DFT results

crystal & space group & experiment & theory & electronic permittivity by r2SCAN \\
\hline
CuBe2BS4 & Pmn2_1, orthorhombic & - & DFT (r2SCAN) & 6.15 \\
BeSi2S & R3m, rhombohedral & - & DFT (r2SCAN) & 8.66 \\
Ca4MgAl10C10 & C2/m, monoclinic & - & DFT (r2SCAN) & 7.91 \\
lithium fluoride (LiF) & P6_3/mmc, hexagonal & LiF (Fm-3m): electronic permittivity = 1.9 (from n squared) & DFT (r2SCAN) & 1.86 \\
Cu2Ti3Nb2O12 & P-1 & - & DFT (r2SCAN) & 5.70 \\
Cs2PbCdBr3Cl3 & R3, rhombohedral & - & DFT (r2SCAN) & 3.59 \\
BiTiVO6 & P2_12_12, orthorhombic & - & DFT (r2SCAN) & 6.14 \\
delafossite LaCuO2 & - & - & DFT (r2SCAN) & 4.57 \\
YAl3O6 & C2/c & - & DFT (r2SCAN) & 3.26 \\
BaSb2B2O7 & R32, rhombohedral & - & DFT (r2SCAN) & 4.02 \\
Ruddlesden–Popper Sr3Ti2O7 & - & electronic permittivity = 4.7 (powder, infrared reflectivity fit) & DFT (r2SCAN) & 4.90 \\
cubic double perovskite barium magnesium tungstate & - & - & DFT (r2SCAN) & 4.22 \\
Cs4Te2Se3S & Pm, monoclinic & - & DFT (r2SCAN) & 5.60 \\
In2Al3Sb5 & Cmc2_1, orthorhombic & - & DFT (r2SCAN) & 11.20 \\
lithium metavanadate (LiVO3) & R3c, rhombohedral & - & DFT (r2SCAN) & 5.46 \\
RbKTa2O6 & R3m & - & DFT (r2SCAN) & 4.85 \\